According to SevenNet-0 (machine-learned potential), Pt3NiGe2Si2 (space group Pm) has an incompressibility of 144 GPa. At the GGA-PBE level, Ba1 Cu3 O4 (space group Cmmm, No. 65) ((001) in-plane biaxial strain of +1%) shows a calculated energy band gap of 0.0 eV. According to GGA-PBEsol, Ga3 O4 (space group Fd-3m, No. 227) (remark: doubtful: it includes the strain energy of another functional's geometry) has a ΔHf of -1.7 eV atom⁻¹. According to LAK, Ba1 Ca1 O6 Ti2 (space group P4/mmm, No. 123) (remark: doubtful) has a mh* (harmonic average over directions) of 1.232 mₑ. According to EAM (force field), TiWPtCu (space group P4mm) (remark: doubtful: it relaxed to a cell whose proportions differ from the given one's by over 8%) has an elastic stiffness constant C44 of 91.86 GPa, a Poisson's ratio (Voigt–Reuss–Hill average) of 0.372, an aggregate compressional wave velocity VP of 4.286 km/s, a transverse acoustic velocity vT in polycrystalline form of 1.932 km/s and a θD from the mean sound velocity of 262.9 K. At the GGA-PBEsol level, KNbO3 (space group P4mm) (+2% uniaxial strain along [100]) shows an elastic strain energy of 4.917 meV/atom and a uniaxial stress (tension positive) of 6.503 GPa. At the LDA level, a two-dimensional (2D) nanosheet of Bi1 Ge1 S4 Sb1 (strained +0.8% along both in-plane axes) shows an elastic strain energy of 0.688 meV/atom and an average in-plane stress (tensile positive) of 0.856 N/m. According to r²SCAN, C2 Ge2 Si3 Ta1 (space group Pm, No. 6) (under 20 GPa pressure) has a cell volume per atom of 12 Å³ per atom. According to GGA-PBEsol, Cu1 Ni2 Sn1 (space group R3m, No. 160) (+2% biaxial strain parallel to (0001), zero out-of-plane strain) has an average DOS within approximately ±0.2 eV of the Fermi level of 0.530 states/eV per atom, an elastic strain energy of 11.90 meV/atom and a mean in-plane stress (negative in compression) of 7.166 GPa. At the GGA-PBEsol level, MgRh6P4 (space group P-6m2) (+2% biaxial strain in the (0001) plane) shows a cell volume per atom of 14 Å³ per atom. As measured, unstrained MgRh6P4 (P-6m2) has a volume of 13.69 Å³/atom (diffraction). According to GGA-PBEsol, ordered InP0.5As0.5 (space group P-4m2, No. 115) has a unit-cell edge length a of 4.234 Å, a cell length c of 5.973 Å, a density of 5.203 g/cm³, an average distance from each atom to its closest neighbor of 2.577 Å, a shortest In nearest-neighbour distance of 2.562 Å and a maximum first-shell bond length around indium of 2.620 Å. At the PBE+D3(BJ) level, Mo3 Re1 S8 (space group P-6m2, No. 187) (under 0.5 GPa pressure) shows a volume change of -0.921 %. At the GGA-PBEsol level, Co1 Cu2 S4 Sn1 (space group Fmm2, No. 42) ((001) in-plane biaxial strain of +1%) shows a cell volume per atom of 19 Å³ per atom. Experimentally, unstrained Co1 Cu2 S4 Sn1 (I-42m) has a volume of 19.63 Å³/atom (diffraction). According to PBE+D3(BJ), Ag1 I1 O4 (space group I-42m, No. 121) (+2% biaxial strain parallel to (001), zero out-of-plane strain) has a calculated energy band gap of 0.3 eV. Experiment gives unstrained Ag1 I1 O4 (I41/a) a band gap of 1.69 eV (direct). According to GGA-PBEsol, ordered PdGe0.25Si0.75 (space group Cmc21, No. 36) has a density of 8.102 g/cm³, an average distance from each atom to its closest neighbor of 2.443 Å, a unit-cell edge length a of 6.995 Å, a unit cell dimension b of 12.25 Å, a cell length c of 5.575 Å and a mean Pd-site bond distance (CN = 10) of 2.671 Å. At the LDA level, O4 Ta1 Y1 (space group P-4m2, No. 115) shows a mh* (harmonic average over directions) of 1.309 mₑ.